DFT results

Formula & Space group & System & lab value & Theory & Remark & Result \\
\hline
magnesium zinc oxide (MgZnO₂) & P3m1 & SL with (m, n) = (2, 2) & - & GGA-PBEsol & - & shear modulus (Hill average) 43.24 GPa; Young's modulus (Hill average) 116.9 GPa; Poisson's ratio (Hill average) 0.351; longitudinal speed of sound in a polycrystal 6.647 km/s; transverse speed of sound in a polycrystal 3.183 km/s; elastic Debye temperature 467.6 K \\
intermetallic NbPt₂ & Immm & - & a = 2.801, b = 3.951, c = 8.459 Å (diffraction, on the paper's own axes) & r²SCAN & - & lattice constant a 2.809 Å; lattice constant b 3.969 Å; lattice constant c 8.526 Å; density 16.88 g/cm³; mean distance to the nearest neighbour 2.803 Å; mean distance from Pt to its 12 nearest neighbours 2.821 Å \\
Ta2NbMo3 & R-3m & - & - & PET-OMAD-S (machine-learned potential) & - & energy of formation 0.04 eV per atom \\
zinc-blende cobalt mononitride & - & - & - & HSE & - & calculated band gap 0.00 eV \\
intermetallic Cu₅Sn & R32 & - & - & LDA & - & density of states within about 0.4 eV of the Fermi level 0.291 states/eV per atom \\
intermetallic Nb₄Cr₂IrRh & P4/mmm & SL with (m, n) = (2, 2) & - & r2SCAN-L & doubtful: it includes the strain energy of another functional's geometry & energy of formation -0.20 eV per atom \\
intermetallic MoWCoNi & P4/nmm & SL with (m, n) = (1, 1) & - & SevenNet-l3i5 (machine-learned potential) & - & bulk modulus 272 GPa \\
Zr₄TeSe & C2/m & - & - & SevenNet-0 (machine-learned potential) & - & energy of formation -0.68 eV per atom \\
intermetallic TiAg₃ & Pmmn & - & - & PET-MAD-S 1.6 (machine-learned potential) & - & shear modulus (Hill average) 35.62 GPa; Young's modulus (Hill average) 96.96 GPa; highest zone-centre vibration of the computed cell 215.0 cm⁻¹; Poisson's ratio (Hill average) 0.361; longitudinal speed of sound in a polycrystal 4.235 km/s; transverse speed of sound in a polycrystal 1.976 km/s \\
Zr2Ti2IrCu & Pmm2 & 2 + 2 superlattice & - & TM & doubtful: it includes the strain energy of another functional's geometry & energy of formation -0.32 eV per atom \\
SrPt2GeSi & P4/nmm & - & - & r²SCAN & - & lattice constant a 4.360 Å; lattice constant c 9.977 Å; density 10.13 g/cm³; mean distance to the nearest neighbour 2.643 Å; mean distance from Ge to its 4 nearest neighbours 2.560 Å \\
gold indium tin antimonide (AuIn₂Sn₂Sb) & P2/m & SL with (m, n) = (1, 1) & - & r²SCAN & - & mean distance from In to its 3 nearest neighbours 2.954 Å; mean distance from Sn to its 3 nearest neighbours 2.949 Å \\
HgAsP & R3m & - & - & GGA-PBEsol & - & volume 23.7 Å³ per atom \\
Pb3SnO & Pm-3m & - & - & GGA-PBEsol & - & density of states within about 0.4 eV of the Fermi level 0.320 states/eV per atom; highest zone-centre vibration of the computed cell 94.77 cm⁻¹ \\
intermetallic NbAlCo₄ & F4̄3m & SL with (m, n) = (1, 1) & - & GGA-PBEsol & - & volume 11.7 Å³ per atom \\
Ta2Co & I4/mcm & - & - & optPBE-vdW & - & density of states within about 0.4 eV of the Fermi level 0.921 states/eV per atom \\